First-principles data

Bi5SbTe9 [Cm], freestanding sheet, 2 monolayers by r2SCAN+D3(BJ) (remark: doubtful) -> ionization energy 5.02 eV
Nb [Im-3m], neutral Nb interstitial, 32-atom cell, from the pure elements by PET-MAD-S 1.6 (machine-learned potential) -> energy of formation 4.54 eV
aluminum arsenide, (001)-oriented film, thickness of about 8 Å, with substitution of the outermost Al by Sb by r2SCAN meta-GGA -> electron work function 4.63 eV
L21 AlAu2Mn(110) surface, d_slab = 6.8 Å by DFT-LDA -> near-Fermi-level density of states (DOS, window half-width ≈ 0.2 eV) 0.499 states/eV per atom, spin polarization near the Fermi level -22.02 %, maximum site-projected spin moment 4.114 μ_B
Ta6C2N [P312], neutral N interstitial, 27-atom cell by LAK -> near-Fermi-level density of states (DOS, window half-width ≈ 0.4 eV) 0.340 states/eV per atom
TiHfSrBaO6 [Pmmm] by DFT (PBE) -> formation enthalpy -3.24 eV per atom
cuprostibite (dicopper antimonide), Pb on the Sb site (Pb(Sb)), x_Pb = 12.5% by DFT (PBEsol) -> near-Fermi-level density of states (DOS, window half-width ≈ 0.4 eV) 0.295 states/eV per atom
InAs [P3m1] by DFT (PBEsol) -> length of lattice vector a 4.298 angstrom, cell parameter along the c axis 7.062 angstrom
zirconium silicate [C2], Ga on the Si site (Ga(Si)), x_Ga = 25% by r2SCAN meta-GGA -> net spin magnetization integrated over the cell 1 μ_B, maximum site-projected spin moment 0.405 μ_B
CoNiB2 [P2_1/m] by DFT-LDA -> calculated band gap 0.00 eV
zinc metastannate [C2/m] by LAK -> calculated E_g^dir 1.454 eV; vs experiment: ZnSnO3 (R-3): band gap = 3.7 eV (powder, optical absorption)
monoclinic hafnium oxide, neutral vacancy on the O sublattice (V(O)) (3-fold site), O-rich limit, 24-atom supercell by DFT (PBE) -> energy of formation 6.49 eV
γ-CuTi-type AgZr(110) surface, d_slab = 7.3 Å by rev-vdW-DF2 -> electron work function 4.29 eV
tetragonal Mn2As [P4/nmm], (001) surface, 6.3 Å film by r2SCAN meta-GGA -> calculated band gap 0.00 eV
W2ZnMgO8 [P2] by HSE06@PBE -> calculated band gap 4.96 eV
MoWSi4, (010)-oriented film, t_film ≈ 8 Å, surface ∥ parent {001}_tet by revPBE+SOC (remark: doubtful) -> near-Fermi-level density of states (DOS, window half-width ≈ 0.2 eV) 0.477 states/eV per atom
sodium iodide(110) surface [Fm-3m], d_slab = 9.1 Å by DFT (PBEsol) -> surface energy σ 0.22 J/m2
Al4As3P [P-43m] by DFT (PBEsol) (remark: doubtful) -> static dielectric constant 11.3
stannous fluoride [P4_12_12] by DFT-LDA -> volume per atom 15.7 A^3/atom; vs experiment: SnF2 (P212121): volume = 18.11 Å³/atom (diffraction)
NiCuAl2 [P4/mmm] by DFT (PBE) -> length of lattice vector a 2.923 angstrom, cell parameter along the c axis 5.938 angstrom
MoPI [P6_3mc], freestanding sheet, layer number N = 1 by LDA (VWN) -> calculated band gap 0.00 eV
AlGa4InN6 [Cm] by r2SCAN+D3(BJ)-ATM -> volume per atom 11.8 A^3/atom
CuPt-ordered AlInP2 [R3m] by DFT (PBE) -> formation enthalpy -0.42 eV per atom
AlLaSi [I4_1md], neutral La-on-Al antisite (La(Al)), 30-atom simulation cell, with respect to the elemental phases by MS2 (remark: doubtful: it includes the strain energy of another functional's geometry) -> energy of formation 2.51 eV